Calculated properties

PET-MAD-S 1.6 (machine-learned potential) predicts that Ag3SO4F (#215) (at a pressure of 16 GPa) has an atomic volume of 11.9 Å^3/atom.

PET-OMat-S (machine-learned potential) predicts that CaMg2Ag2 (#139) ((100)-plane biaxial strain: -1%) has an atomic volume of 23.8 Å^3/atom.

HSE06 hybrid DFT predicts that Sr2BeP2 (Cmc21) has an atomic volume of 24.7 Å^3/atom.

PET-OMAD-S+D3(BJ) (machine-learned potential) gives wurtzite BAs (P63mc) (at 8 GPa) an atomic volume of 12.7 Å^3/atom. In experiments on BAs (F-43m) at ambient pressure, the volume is 13.63 Å³/atom (diffraction).

AM05 predicts that B20 nickel monosilicide ((001)-plane biaxial strain: -2%) has an atomic volume of 11.0 Å^3/atom. As measured, unstrained NiSi (Pnma) has a volume of 12.10 Å³/atom (diffraction).

HSE03 gives La4In2O (I4/mmm) an atomic volume of 30.3 Å^3/atom.

PET-MAD-S 1.6 (machine-learned potential) gives Li2MgCl2Br2 (#65) an atomic volume of 21.5 Å^3/atom.

r2SCAN-L predicts that Mo6SnPt (#200) has an atomic volume of 16.2 Å^3/atom.

Stillinger-Weber (force field) gives hexagonal cadmium sulphide (at a pressure of 6 GPa) an atomic volume of 22.8 Å^3/atom. In experiments on CdS (P63mc) at ambient pressure, the volume is 25.12 Å³/atom (diffraction).

BEEF-vdW predicts that CaCd2Sb2 (#164) (at a pressure of 6 GPa) has an atomic volume of 26.7 Å^3/atom. In the lab, CaCd2Sb2 (P-3m1) at ambient pressure shows a volume of 28.44 Å³/atom (diffraction).

MS1 gives Sc2TiAlC (P4/mmm) an atomic volume of 17.2 Å^3/atom.

PET-OMAD-S (machine-learned potential) gives Ti2TaW5 (#12) ((001)-plane biaxial strain: +4.5%) an atomic volume of 16.5 Å^3/atom.

r2SCAN meta-GGA gives In3Al3AsN4Sb (#8) an atomic volume of 16.6 Å^3/atom.

DFT (PBEsol) gives Zn4Si (#121) an atomic volume of 16.6 Å^3/atom.

MS1 gives W2TiCr3 (#38) an atomic volume of 13.5 Å^3/atom.

HISS+SOC predicts that KSnH (P21/m) has an atomic volume of 27.8 Å^3/atom.

DFT (PBEsol) predicts that cubic ZrO2 (Fm-3m) has an atomic volume of 10.8 Å^3/atom. In experiments on ZrO2 (Fm-3m), the volume is 11.34 Å³/atom (diffraction).

TM gives CuGaSeTe (#24) an atomic volume of 24.0 Å^3/atom.

r2SCAN+SOC predicts that LaTlSTe (#160) has an atomic volume of 33.7 Å^3/atom.

r2SCAN meta-GGA gives Ru2Ni (#15) an atomic volume of 12.5 Å^3/atom.

r2SCAN meta-GGA gives Y2AlGaW2O12 (P-3) an atomic volume of 11.2 Å^3/atom.

DFT-LDA gives CuHg2GaTe3S (#8) an atomic volume of 27.5 Å^3/atom.

DFT (PBEsol) predicts that Ga3BNP3 (#8) has an atomic volume of 15.7 Å^3/atom.

DFT (PBEsol) gives YZrAs2 (C2/m) an atomic volume of 21.5 Å^3/atom.

PET-OMat-S (machine-learned potential) predicts that Cs2KRbPt2C4 (#8) has an atomic volume of 28.1 Å^3/atom.

DFT-LDA gives Rb2SiH6 (#225) an atomic volume of 13.2 Å^3/atom.

HISS predicts that HfRuIr6 (P4/mmm) has an atomic volume of 14.4 Å^3/atom.

HISS predicts that Pb2Fe2OS2F2 (#139) (at a pressure of 4 GPa) has an atomic volume of 16.0 Å^3/atom.

PET-MAD-S 1.6 (machine-learned potential) gives SrPtGe3 (#107) (+3.6% uniaxial strain parallel to [001]) an atomic volume of 21.0 Å^3/atom.

HSE06 hybrid DFT predicts that CaMn2NAs (#63) (remark: doubtful: it relaxed to a cell whose proportions differ from the given one's by over 8%) has an atomic volume of 16.9 Å^3/atom.

MACE-MPA-0 (machine-learned potential) gives PbNb2O6 (C2/m) an atomic volume of 15.6 Å^3/atom. In experiments on PbNb2O6 (R3m), the volume is 13.62 Å³/atom (diffraction).

rVV10 predicts that VPt2S3Se3 (#156) has an atomic volume of 20.4 Å^3/atom.